Calculated properties

tetragonal intermetallic BaZn₃Ga in I4mm, (100) surface, 9.0 Å film | PBEsol | work function φ 3.50 eV
tetragonal intermetallic Nb₃Ru₄Cu in I4/mmm, (100) surface, 8.8 Å film | PBEsol | work function φ 4.62 eV
triclinic intermetallic Ag₅In₄ in P1̄, (010) surface, 9.1 Å film | r2SCAN | work function φ 4.24 eV
cubic niobium gallium carbide Nb₃Ga₂C in P4₁32, (001) surface, 8.8 Å film | r2SCAN | work function φ 3.88 eV
NiSi in Pmmn, (100) surface, 8.8 Å film | PBEsol | work function φ 4.84 eV; vs experiment: NiSi (Pnma): work function = 4.7 eV
tetragonal intermetallic Nb₈Au in I4/mmm, (101) surface, 6.4 Å film | r2SCAN | work function φ 3.69 eV
intermetallic VPd, (001)-oriented film, about 12 Å thick, with Ag for the outermost Pd | HSE06 | work function φ 4.10 eV
Ca6IrAg5 in Cmmm, (010) surface, 7.6 Å film | r2SCAN+D3(BJ)-ATM | work function φ 3.12 eV
tetragonal intermetallic Th₂Pd₂In in P4/mbm, (100) surface, 7.8 Å film | BEEF-vdW | work function φ 3.45 eV
cubic intermetallic NbVMo₂ in Fm3̄m, (110) surface, 8.8 Å film | PBEsol | work function φ 4.57 eV
half-Heusler MgPdSb in F4̄3m, (110) surface, 6.6 Å film | PBEsol | work function φ 4.35 eV
rhombohedral intermetallic Ba₂SrCa in R3m, (112̄0) surface, 6.2 Å film | HSE06 | work function φ 2.47 eV
hexagonal intermetallic MgCu₂ in P6₃/mmc, (101̄0) surface, 4.3 Å film | HSE06 (remark: doubtful) | work function φ 3.63 eV
tetragonal zirconium antimonide Zr₂Sb in I4/mmm, (100) surface, 4.1 Å film | r2SCAN+SOC | work function φ 3.62 eV
Hf₂SSe₃, S-site As (As_S) in a sheet, 12.5% As | PBEsol (remark: doubtful) | work function φ 5.72 eV
tetragonal intermetallic TaNb₂ in I4/mmm, (001) surface, 4.9 Å film | r2SCAN+SOC | work function φ 3.58 eV
Ta2Nb9 in C2/m, (001) surface, 18.6 Å film | HSE06 | work function φ 3.83 eV
tetragonal intermetallic V₇Rh in I4/mmm, (100) surface, 10.4 Å film | r2SCAN+SOC | work function φ 4.72 eV
tetragonal intermetallic Zr₂RuZn in P4/mmm, (110) surface, 4.6 Å film | r2SCAN+D3(BJ)-ATM | work function φ 3.91 eV
rhombohedral intermetallic CoCuAl₃ in R3m, (112̄0) surface, 6.8 Å film | r2SCAN (remark: doubtful) | work function φ 4.22 eV
cubic intermetallic ScZrPtPd in F4̄3m, (110) surface, 9.3 Å film | HSE06 | work function φ 3.63 eV
rock-salt InSe in Fm-3m, (001) surface, 14.5 Å film | r2SCAN | work function φ 4.26 eV; vs experiment: InSe (R3m): work function = 4.5 eV ((001) face, XPS secondary-electron cutoff)
rhombohedral scandium indium sulfide Sc₂In₂S in R3̄m, (112̄0) surface, 7.0 Å film | r2SCAN | work function φ 3.34 eV
tetragonal intermetallic HfZr₄Zn in P4/mmm, (101) surface, 12.2 Å film | r2SCAN+SOC | work function φ 3.36 eV